| Compound | Space group | Case | experiment | Theory | Result |
|---|---|---|---|---|---|
| URh2Ge2 | P4/nmm | - | - | r²SCAN | largest local moment 2.41 μ_B; μ_0M_s 0.00 T; unsigned degree of spin polarisation at EF 0.0 %; energy change from FM to the most stable non-FM ordering -33 meV per magnetic atom |
| Gd2LuPd2 | R-3 | - | - | r²SCAN | V/N 24.3 Å3/atom |
| thortveitite-type As2Ca2O7 | - | - | - | r2SCAN+rVV10 | bulk elastic modulus 91 GPa |
| O4Sb2Sr | C2/c | - | - | HSE | calculated smallest direct gap 3.30 eV |
| Li2CaSiS4 | I-42m | - | - | r2SCAN+rVV10 | ρ_calc 2.29 g/cm^3; formation energy ΔEcp relative to the most competing phases -4 meV atom⁻¹; cohesive energy of the solid 4.36 eV per atom |
| BaCa2Cd4Zn2 | Imma | - | - | r²SCAN | ρ_calc 5.61 g/cm^3; cohesive energy of the solid 1.80 eV per atom; density of states at the Fermi level 0.56 per eV per atom |
| CsSnAsSe3 | R3m | - | - | HSE | calculated band gap 1.59 eV |
| BNi2 | C2/m | spin-restricted | BNi2 (I4/mcm): volume 8.82 Å³/atom (diffraction) | r²SCAN | V/N 8.7 Å3/atom |